First-principles data

crystal  symmetry  system  functional  remark  atomic volume [A^3/atom]  measured
Cu$_{2}$YBaGe$_{2}$  P$\bar{3}$m1  -  LDA  -  20.8  -
Cd$_{2}$YPO$_{6}$  R$\bar{3}$  -  MACE-MPA-0 (machine-learned potential)  -  11.7  -
NiZnAs  F-43m  -  r2SCAN  -  14.8  -
Ga$_{2}$Au$_{2}$Ba  I4/mmm  +1.5% strain applied along the [001] axis  r2SCAN  -  23.3  -
TiMnCoGe  F-43m  -  PET-OMat-S (machine-learned potential)  -  12.3  -
ScYGe$_{2}$O$_{7}$  C2  -  MACE-MPA-0 (machine-learned potential)  -  13.5  -
InTa$_{3}$  Cmmm  -  PBEsol  -  18.5  -
Al$_{8}$La$_{3}$Sr  P3m1  -  PET-MAD-S 1.6 (machine-learned potential)  -  22.8  -
rutile-type IrO$_{2}$  -  -  LAK  -  11.0  volume 10.68 Å³/atom (diffraction)
SrCu2O4  Pmna  -  PBEsol+U  -  13.5  -
CuMo$_{5}$  P4/mmm  -  r2SCAN+SOC  -  15.0  -
AlScN$_{2}$  P4/mmm  +0.8% isotropic strain within the (001) plane  r2SCAN  -  10.2  -
Hf6MoW2Pd3  Cmmm  -  PBEsol  doubtful: it relaxed to a cell whose proportions differ from the given one's by over 8%  17.7  -
AuCo$_{2}$Fe$_{2}$Ti  Imm2  +2% isotropic strain within the (001) plane  CHGNet 0.3.0 (machine-learned potential)  -  13.1  -
Ga$_{3}$La$_{2}$Ge  Pmm2  -  HSE06  -  23.5  -
Ti3Ru  P4/mmm  -  LDA  -  14.8  -
CaSrI$_{4}$  Cmmm  -  r2SCAN+SOC  -  46.0  -
MgYNi2Bi2  P-3m1  -  MS0  -  19.8  -
BaAg2SiSe4  I-42m  -  r2SCAN+D3(BJ)  -  25.7  -
C2HgN2Te2  P21/c  -  LDA  -  23.7  -
Ti$_{3}$C$_{2}$N  I4/mmm  -  LDA  -  9.5  -
Ni$_{2}$SrSi$_{2}$  I4/mmm  -1.2% isotropic strain within the (001) plane  PBEsol  -  16.0  -
Rh$_{5}$W$_{3}$  Amm2  at 6 GPa  PET-OMat-S (machine-learned potential)  -  14.4  -
CuIn  P6$_{3}$/mmc  -  optB88-vdW  -  19.4  -